We ran HSE12s on Sc2NiInO6 in R3 and found that its magnetic moment is 0.10 Bohr magnetons per atom.
We ran LDA (VWN) on tetragonal IrMn in P4/mmm ((001) biaxial strain, ε = +1.5%) and found that its magnetic moment is 0.00 Bohr magnetons per atom.
When orthorhombic Cl2CrO2Tl in Pmm2 (spins antiparallel between neighbouring (100) planes) is calculated with PBE0, the magnetic moment is 0.00 Bohr magnetons per atom.
We ran r²SCAN on AgHoO2 in R-3m (remark: not the ground state) and found that its magnetic moment is 1.00 Bohr magnetons per atom.
We ran LDA (VWN) on tetragonal CoGaNi2 in P4/mmm and found that its magnetic moment is 0.46 Bohr magnetons per atom.
We ran LAK on tetragonal InMn2Rh3 in P4/mmm (uniaxial strain ε = -1.6% along [001]) and found that its magnetic moment is 1.55 Bohr magnetons per atom.
We ran LDA on α-TiCl3 in R-3 and found that its magnetic moment is 0.25 Bohr magnetons per atom.
When Co3CuInBi in P3m1 is calculated with PBEsol+SOC, the magnetic moment is 0.21 Bohr magnetons per atom.
When MnCo2Tl3 in P4/mmm is calculated with HSE06, the magnetic moment is 1.45 Bohr magnetons per atom.
We ran HSEsol on hexagonal CoPd6Ta in P-6m2 and found that its magnetic moment is 0.31 Bohr magnetons per atom.
We ran r²SCAN on monoclinic Fe5Mn2Pt3 in P2/m and found that its magnetic moment is 2.24 Bohr magnetons per atom.
When Ruddlesden–Popper O7Sr3V2 (uniaxial strain ε = +1.2% along [100]) is calculated with PBEsol, the magnetic moment is 0.01 Bohr magnetons per atom.
When Ca2OsBiO6 in R-3 is calculated with PBEsol+SOC, the magnetic moment is 0.24 Bohr magnetons per atom.
We ran r2SCAN+rVV10 on rhombohedral ordered MnClBr0.5I0.5 in R3m (uniaxial strain ε = -0.5% along [0001]) and found that its magnetic moment is 1.67 Bohr magnetons per atom.
In the lab, CoCr0.25Ga0.75 (alloy) shows a saturation moment per atom of 0.35 μB (0 K, quenched, bulk magnetic measurements). When tetragonal Co4CrGa3 in P4/mmm is calculated with r²SCAN, the magnetic moment is 0.49 Bohr magnetons per atom.
We ran PBEsol on trigonal Br3Cs2I3Mo in P-3m1 ((0001) biaxial strain, ε = +1%) and found that its magnetic moment is 0.22 Bohr magnetons per atom.
We ran PBEsol on tetragonal BeMnTe2 in I-42d and found that its magnetic moment is 0.00 Bohr magnetons per atom.
We ran PBEsol on tetragonal IrNi7 in P4/mmm and found that its magnetic moment is 0.46 Bohr magnetons per atom.
We ran PBEsol on tetragonal Cs2F5Rh in P4/mmm and found that its magnetic moment is 0.02 Bohr magnetons per atom.
We ran r2SCAN+rVV10 on Ag2CoSnS4 in I-4 (+0.5% biaxial strain in the (001) plane) and found that its magnetic moment is 0.00 Bohr magnetons per atom.
We ran AM05 on cubic FeTe in Fm-3m (cell parameters taken from GaTe) and found that its magnetic moment is 1.67 Bohr magnetons per atom.
We ran PBEsol on Pt4CoCu3O8 in R-3m (remark: doubtful) and found that its magnetic moment is 0.06 Bohr magnetons per atom.
We ran r²SCAN on tetragonal MnNi5P in P4/mmm and found that its magnetic moment is 0.63 Bohr magnetons per atom.
As measured, F3Gd (Pnma) has a saturation moment per atom of 1.75 μB (powder, 2 K, VSM magnetometry). When hexagonal F3Gd in P63/mmc is calculated with PBEsol+U+D3(BJ)-ATM, the magnetic moment is 1.75 Bohr magnetons per atom.